Calculated properties

Formula; Space group; System; lab value; Theory; Remark; Result
Ta-Al compound TaAl5; #167; uniaxial strain ε = +2.25% along [0001]; -; DFT (PBE); -; cell volume per atom 16.5 A^3/atom
Mg3ZnSi4P8; #1; -; -; PBE0; -; calculated electronic band gap 3.12 eV
BaSrHfTiO6; #47; uniaxial strain ε = -1% along [001]; -; DFT (PBEsol); -; cell volume per atom 13.1 A^3/atom
Al2InN3 (aluminum indium nitride); #139; -; -; DFT (PBE); -; cell volume per atom 10.2 A^3/atom
Mo4S3Se3Te2; Pm; -; -; DFT-LDA; -; directionally averaged hole effective mass (harmonic mean) 1.018 m_e
SnSi7; Pm; +1% biaxial strain in the (001) plane, other dimensions held; -; DFT (PBEsol); -; "E_strain 2.488 meV atom⁻¹; ⟨σ∥⟩ (tension positive) 1.933 GPa"
Sr2TiRuO6 (strontium titanium ruthenium oxide); #123; -; -; DFT (r2SCAN); doubtful; formation energy from the elements -2.75 eV/atom
Ge4SSe2Te; Pm; +4.5% uniaxial strain along [010], other dimensions held; -; HSE06@PBE; -; calculated Eg (direct) 0.946 eV
ordered Cd0.75Hg0.25S; #6; -; -; PBE+D4; -; formation energy from the elements -0.59 eV/atom
TiVO4; Cmmm; -; -; WC; -; formation energy from the elements -2.95 eV/atom
Lu3Ni6Si2 (lutetium nickel silicide); #229; -; a = 8.659 Å; DFT (PBE); -; a-axis lattice constant 8.653 Å
Bi2Sn2O7; Fd-3m; on the lattice of Bi2Ru2O7; -; DFT (r2SCAN); -; directionally averaged hole effective mass (harmonic mean) 2.915 m_e